Calculated properties

formula & symmetry & case & method & remark & result & experiment \\
\hline
rocksalt tin telluride & - & +2% (110) biaxial strain & r2SCAN meta-GGA & - & volume 33 Å^3/atom & unstrained SnTe (Fm-3m): volume = 31.55 Å³/atom (diffraction) \\
Zr$_4$HfO$_{10}$ & #166 & +1% (0001) biaxial strain & GGA-PBEsol & - & hole effective mass m$_h$* harmonically averaged over directions 0.715 m_e; E$_{strained}$ − E$_{unstrained}$ 1.974 meV per atom; direction-averaged in-plane stress σ$_{ip}$ (positive for tension) 2.915 GPa & - \\
cubic perovskite YAlO3 & Pm-3m & at 5 GPa & HSE06@PBE & - & calculated energy band gap 4.7 eV & - \\
α-tin monoxide & #129 & - & SevenNet-l3i5 (machine-learned potential) & doubtful: it includes the strain energy of another functional's geometry & ΔE$_f$ -1.3 eV per atom & formation enthalpy = -1.455 eV/atom (298 K) \\